* orthorhombic BeSiN₂: HISS calculated maximum bandgap in the neighbourhood of the Fermi energy 7.263 eV, calculated E_LUMO − E_HOMO 7.263 eV
* CdI2-type SiS₂, substitutional Nb on the Si site, 1 in 9: optB86b-vdW+U (remark: doubtful: the moment doesn't fit the electron count, so bands are partly filled on this k-mesh) calculated maximum bandgap in the neighbourhood of the Fermi energy 0.781 eV, calculated E_LUMO − E_HOMO 0.000 eV
* Be₂Cd₂Zn₃S₇ (Cm), neutral S vacancy (next to 1 Be, 1 Cd and 2 Zn), 42-atom cell: RS-DDH calculated maximum bandgap in the neighbourhood of the Fermi energy 3.291 eV, calculated E_LUMO − E_HOMO 3.291 eV
* Cd₃ZnSeTe₃ (Pmm2), substitutional Al on the Cd site (next to 1 Se and 3 Te), 1 in 12: HSE calculated maximum bandgap in the neighbourhood of the Fermi energy 1.433 eV, calculated E_LUMO − E_HOMO 0.000 eV
* thortveitite-type Y₂Si₂O₇: GW (G0W0 from PBE) calculated maximum bandgap in the neighbourhood of the Fermi energy 6.820 eV, calculated E_LUMO − E_HOMO 6.820 eV
* RbNaMg₂Bi₂ (P4mm), substitutional Be on the Mg site, 1 in 8: HSE calculated maximum bandgap in the neighbourhood of the Fermi energy 0.624 eV, calculated E_LUMO − E_HOMO 0.624 eV
* ZnMoO₄ (P2/c), substitutional Ge on the Mo site, 1 in 4: HSE calculated maximum bandgap in the neighbourhood of the Fermi energy 2.363 eV, calculated E_LUMO − E_HOMO 2.363 eV, M_tot per cell 2 μB, largest single-site spin moment (m_max) 0.833 μB; vs lab value: undoped ZnMoO4 (wolframite, P2/c): band gap 3.22 eV
* P₄N₃Cl₁₁ (R3): GGA-PBEsol calculated maximum bandgap in the neighbourhood of the Fermi energy 2.964 eV, calculated E_LUMO − E_HOMO 2.964 eV
* TaMoSe₃Te, substitutional Cr on the Mo site (next to 3 Se and 3 Te) in a sheet, 1 in 6: HSE calculated maximum bandgap in the neighbourhood of the Fermi energy 0.465 eV, calculated E_LUMO − E_HOMO 0.465 eV, M_tot per cell 0.000 μB, largest single-site spin moment (m_max) 2.897 μB
* MgCd₅Te₆ (P4̄m2): HSE calculated maximum bandgap in the neighbourhood of the Fermi energy 1.745 eV, calculated E_LUMO − E_HOMO 1.745 eV
* Zn₂SSe (Pm), neutral S vacancy (site 2 of 3), 24-atom cell: DD-RSH-CAM calculated maximum bandgap in the neighbourhood of the Fermi energy 2.447 eV, calculated E_LUMO − E_HOMO 2.447 eV
* HfSe₃, freestanding sheet: HISS calculated maximum bandgap in the neighbourhood of the Fermi energy 1.588 eV, calculated E_LUMO − E_HOMO 1.588 eV
* Te₄O₉ (R3̄), substitutional Zn on the Te site (6-fold site), 1 in 8: HSE06+D3(BJ) (remark: doubtful: a missing or small moment may come from starting with too little spin, or none) calculated maximum bandgap in the neighbourhood of the Fermi energy 2.903 eV, calculated E_LUMO − E_HOMO 0.000 eV
* AlSCl, neutral Al vacancy in a sheet, 36-atom cell: HSEsol calculated maximum bandgap in the neighbourhood of the Fermi energy 2.736 eV, calculated E_LUMO − E_HOMO 2.010 eV, largest single-site spin moment (m_max) 0.703 μB
* CaMn₂NAs (Cmcm), neutral N vacancy, 30-atom cell: HSE calculated maximum bandgap in the neighbourhood of the Fermi energy 1.233 eV, calculated E_LUMO − E_HOMO 0.000 eV
* Hg2Zn2S3Se (Cm), neutral S interstitial, 32-atom cell: B1WC calculated maximum bandgap in the neighbourhood of the Fermi energy 1.175 eV, calculated E_LUMO − E_HOMO 1.175 eV
* In2Ga2SeTe3 (P3m1), neutral In-on-Ga antisite (next to 1 In and 3 Se), 32-atom cell: HSE06+D3(BJ) calculated maximum bandgap in the neighbourhood of the Fermi energy 0.368 eV, calculated E_LUMO − E_HOMO 0.368 eV
* RbVN2 (Fd-3m), As substituting for N, 1 in 16: GGA-PBEsol calculated maximum bandgap in the neighbourhood of the Fermi energy 0.262 eV, calculated E_LUMO − E_HOMO 0.262 eV
* KClF₆ (R3̄), substitutional S on the Cl site, 1 in 4: HSE (remark: doubtful: the cell's symmetry or starting geometry may have kept it from a lower structure) calculated maximum bandgap in the neighbourhood of the Fermi energy 3.402 eV, calculated E_LUMO − E_HOMO 0.000 eV
* Ga₄NP₂As (P4̄m2): MS1 calculated maximum bandgap in the neighbourhood of the Fermi energy 0.523 eV, calculated E_LUMO − E_HOMO 0.523 eV
* ilmenite-type CaSnO₃, substitutional Y on the Ca site, 1 in 8: r2SCAN+rVV10 calculated maximum bandgap in the neighbourhood of the Fermi energy 3.554 eV, calculated E_LUMO − E_HOMO 0.000 eV; vs lab value: undoped CaSnO3 (R-3): band gap 4.4 eV (powder, optical absorption)
* AgGa₂S₃I (P1): HSE calculated maximum bandgap in the neighbourhood of the Fermi energy 2.120 eV, calculated E_LUMO − E_HOMO 2.120 eV
* CdZn₇S₆Te₂ (P3m1), substitutional I on the Te site (site 1 of 2), 16.7% I: HSE (remark: doubtful) calculated maximum bandgap in the neighbourhood of the Fermi energy 0.872 eV
* Ga₄Se₃S (P6̄m2), neutral Ga on the Se site (site 3 of 3), 48-atom cell: HSE06+D3(BJ) (remark: doubtful: a missing or small moment may come from starting with too little spin, or none) calculated maximum bandgap in the neighbourhood of the Fermi energy 1.044 eV, M_tot per cell 0.000 μB, largest single-site spin moment (m_max) 0.000 μB